At the GGA-PBEsol level, Sr2ZrTiO6 in P4/mbm shows a formation energy of -3.30 eV/atom. According to r²SCAN, Sr2RbCsCl6 in No. 38 has a lattice constant a of 10.82 Å, a lattice constant b of 4.328 Å, a lattice constant c of 14.21 Å, a density of 3.026 g/cm³, a mean distance to the nearest neighbour of 2.984 Å and a shortest distance from Sr to its first shell of neighbours of 2.853 Å. At the HSE level, vacancy-ordered double perovskite caesium hexachloroplumbate(IV) shows a calculated smallest direct gap of 2.475 eV. According to PET-OMat-S (machine-learned potential), Al2BiScO6 in No. 146 has a lowest optical phonon at the zone centre (negative if imaginary) of 132.8 cm⁻¹. At the PET-MAD-S 1.6 (machine-learned potential) level, disilver telluride in No. 216 (at 0.5 GPa) shows a volume of 23.9 Å³/atom. Experiment gives Ag2Te (P21/c) at ambient pressure a volume of 22.58 Å³/atom (295 K, diffraction). According to revTPSS, cobalt monoaluminide in No. 156 has a magnetic moment of 0.63 μB/atom. According to GGA-PBE, PdCo3Si8 in Cmmm has a density of states within about 0.4 eV of the Fermi level of 0.264 states/eV per atom. At the GGA-PBE level, GaCo2LiO4 in No. 12 (+1% biaxial strain in the (001) plane) (remark: doubtful) shows a density of states within about 0.2 eV of the Fermi level of 0.077 states/eV per atom.